Simulation summary

Task: estimate the DFT (r2SCAN) result for Nb2Mo2C3 (space group C2/m).
Answer: G-modulus 124 GPa and modulus of elasticity 314 GPa

In the lab, Fe3O4 (Fd-3m) shows a volume of 10.56 Å³/atom (diffraction).
Q: What does r²SCAN+U give for triiron tetraoxide (space group #12)?
A: The mean atomic volume is 11 Å³/atom.